Calculated properties

Q: What does HSE12s give for SrZnSi2N4 in I-4?
A: The computed smallest direct gap is 3.544 eV.

Q: What does HSE06 give for trigonal Pb5SnS4Se2 in P-3m1 ((11-20)-plane biaxial strain: +1.2%)?
A: The computed smallest direct gap is 0.690 eV.

Task: estimate the HSE06 result for CuPbAsO4 in P-1 (+0.75% biaxial strain in the (001) plane) (remark: doubtful: a label or description may not fit the structure that was computed).
Answer: computed smallest direct gap 3.406 eV

Q: What does B3LYP give for rhombohedral PbGe4SSe4 in R3m (remark: doubtful)?
A: The computed smallest direct gap is 0.811 eV.

Task: estimate the DD-r²SCANH result for CaOCl in C2/m.
Answer: computed smallest direct gap 7.642 eV

Task: estimate the PBEsol result for tetragonal AgGa5Te8 in P-42m.
Answer: computed smallest direct gap 0.312 eV

Task: estimate the HISS+SOC result for ZnAl6SiN8 in P-42m (on the lattice of ZnGa6SiN8).
Answer: computed smallest direct gap 4.637 eV

Task: estimate the PBEsol result for tetragonal Ga2AlP3 in I-4m2.
Answer: computed smallest direct gap 1.669 eV

Q: What does mBJ give for cubic Ag3SO4F in P-43m (at a pressure of 8 GPa)?
A: The computed smallest direct gap is 3.592 eV.

Q: What does sX-LDA give for hexagonal scandium oxysulfide (Sc2O2S) in P63/mmc?
A: The computed smallest direct gap is 3.408 eV.

Q: What does HSE06 give for trigonal ordered In0.25Al0.75N in P3m1?
A: The computed smallest direct gap is 2.583 eV.

Q: What does HSE06 give for rhombohedral BaSb2Al2O7 in R32 (+2.4% uniaxial strain parallel to [11-20])?
A: The computed smallest direct gap is 4.689 eV.

Task: estimate the HSE06 result for RbScO2 in P63/mmc (+2% uniaxial strain along [1-100]).
Answer: computed smallest direct gap 5.492 eV, energy relative to the unstrained cell 3.560 meV/atom and uniaxial stress, positive in tension 3.855 GPa

Q: What does r²SCAN+D3(BJ) give for orthorhombic Bi2Se2Te in Immm?
A: The computed smallest direct gap is 0.521 eV.
Experiment gives Bi2Se2Te (alloy, R-3m) a band gap of 0.25 eV (ARPES at 10-80 K).

Q: What does AK13 give for Ge5S3Te2 in C2/m?
A: The computed smallest direct gap is 0.508 eV.

Q: What does PBEsol give for InGaAlP3 in Imm2?
A: The computed smallest direct gap is 1.418 eV.

Q: What does r²SCANh give for monoclinic ordered SrTa0.5Nb0.5F7 in Pm ((001)-plane biaxial strain: +0.75%)?
A: The computed smallest direct gap is 6.542 eV.

Q: What does HSE06 give for double perovskite strontium aluminum tantalate in Fm-3m (-2.4% uniaxial strain parallel to [001])?
A: The computed smallest direct gap is 5.174 eV, the energy relative to the unstrained cell is 5.933 meV/atom and the uniaxial stress, positive in tension is -6.994 GPa.

Task: estimate the r²SCANh result for rhombohedral Sc6AlN7 in R-3.
Answer: computed smallest direct gap 2.307 eV

Q: What does BLYP give for monoclinic ordered Ba0.25Sr0.75CuSb in C2/m (remark: doubtful: the gap is so narrow that the bands may be crossed or inverted)?
A: The computed smallest direct gap is 0.249 eV.

Task: estimate the PBEsol0+SOC result for rhombohedral Y3GaAlN5 in R3m.
Answer: computed smallest direct gap 3.277 eV

Task: estimate the EV93 result for orthorhombic PNbO4 in Cmcm.
Answer: computed smallest direct gap 2.459 eV

Task: estimate the HSE06@PBE result for trigonal CaMg2Sb2 in P-3m1.
Answer: computed smallest direct gap 1.978 eV

Q: What does PBEsol give for rhombohedral Be4Mg3Se2Te5 in R3m?
A: The computed smallest direct gap is 1.538 eV.

Task: estimate the HSE06 result for hexagonal zirconium silicate (ZrSiO4) in P63mc.
Answer: computed smallest direct gap 6.408 eV

Task: estimate the HSE06 result for HgCdSe2 in P3m1 (on the lattice of HgZnSe2).
Answer: computed smallest direct gap 0.692 eV

Task: estimate the evGW0@r²SCAN result for tetragonal ordered BeSn0.5Si0.5As2 in I-4 ((110)-plane biaxial strain: +1.6%, cell clamped out of plane).
Answer: computed smallest direct gap 1.644 eV

Task: estimate the HSE12 result for CdGaAsS in R3m (+2% biaxial strain in the (0001) plane, other dimensions held).
Answer: computed smallest direct gap 1.465 eV

Task: estimate the HSE06 result for cubic ZrRhSb in F-43m (lattice parameters set to NbRhSb values).
Answer: computed smallest direct gap 2.770 eV

Task: estimate the DD-r²SCANH result for zincblende cadmium telluride (at a pressure of 4 GPa).
Answer: computed smallest direct gap 1.998 eV
Measurements on CdTe (F-43m) find a band gap of 1.4 eV (p-type electrode).

Q: What does HISS give for Rb2PbSb2 in Ibam (on the lattice of Cs2PbSb2)?
A: The computed smallest direct gap is 1.099 eV.

Q: What does HSE06+D3 give for Cu2GeCl6 in R-3?
A: The computed smallest direct gap is 2.096 eV.